## MgS (P63mc), Al substituting for Mg (site 4 of 4), 1 in 24
GGA-PBEsol results
remark: doubtful
total spin moment per cell: 0.500 Bohr magnetons
maximum local spin moment: 0.025 Bohr magnetons

## HfSe$_4$Zr (P2$_1$/m)
PBE+D3(BJ) results
a-axis length: 8.840 Å
unit-cell edge length b: 3.734 Å
lattice constant c: 8.851 Å
density ρ: 6.669 g/cm^3
mean NN distance: 2.670 Å
lattice parameter β (conventional cell): 93.58 deg

## MoSSe (P-3m1), sheet, 3 layers
HSE06@PBE results
remark: doubtful
IP: 5.42 eV

## O$_8$Ti$_3$Zr (P$\bar{4}$2m)
GGA-PBE results
enthalpy of formation: -3.02 eV per atom

## GeI$_2$LaY (R3m)
PBE+D3(BJ) results
min. optical phonon freq. at Γ (imag. as negative): 56.46 cm^-1

## titanium(IV) oxide (TiO$_2$), (101) thin film, ~10 Å thick
GGA-PBEsol results
IP: 6.75 eV

## Al$_2$InP$_3$ (P3m1), neutral Va$_\text{P}$ defect (next to 1 Al and 3 In), biaxially strained by -2.4% in the (0001) plane ({111} in cubic notation), cell of 24 atoms, elemental reference states
MACE-MPA-0+D3(BJ) (machine-learned potential) results
formation enthalpy: 1.09 eV

## 1T-stannic selenide, 2D sheet, 4-layer slab
rev-vdW-DF2 results
conduction-band effective mass: 0.32 m0

## Hf$_2$N$_6$Ta$_3$Zr (P3m1), neutral Hf$_\text{Ta}$ defect (site 1 of 3), 48-atom supercell, referenced to the pure elements
r2SCAN+D3(BJ) results
remark: doubtful: it includes the strain energy of another functional's geometry
formation enthalpy: -1.20 eV

## O$_6$Sr$_2$TiZr (I4/m), Nb$_\text{Zr}$ defect, 1 out of 4
GGA-PBEsol results
substitutional energy: 1.94 eV

## wurtzite zinc monoxide(10$\bar{1}$0) surface, film 14.2 angstroms in thickness
r2SCANh+D4 results
IP: 6.56 eV
experiment: ionisation energy = 7.82 eV ((10-10) face)

## Y2O3 (R-3c)
GGA-PBEsol results
remark: doubtful: it includes the strain energy of another functional's geometry
enthalpy of formation: -3.65 eV per atom
experiment: Y2O3 (cubic, Ia-3): formation enthalpy = -1905 kJ/mol (thermochemical tables)

## HfLi$_2$Na$_6$O$_6$ (P1)
GGA-PBEsol results
average volume per atom: 12.1 Å3/atom

## ScInSi2O7 (C2)
PW91 results
enthalpy of formation: -2.84 eV per atom

## Bi$_2$SeTe$_2$ (R$\bar{3}$m)
PBE+D3(BJ) results
average volume per atom: 31.6 Å3/atom

## IrLaSi$_3$ (I4mm)
GGA-PBEsol results
average volume per atom: 17.8 Å3/atom
experiment: volume = 17.99 Å³/atom (diffraction)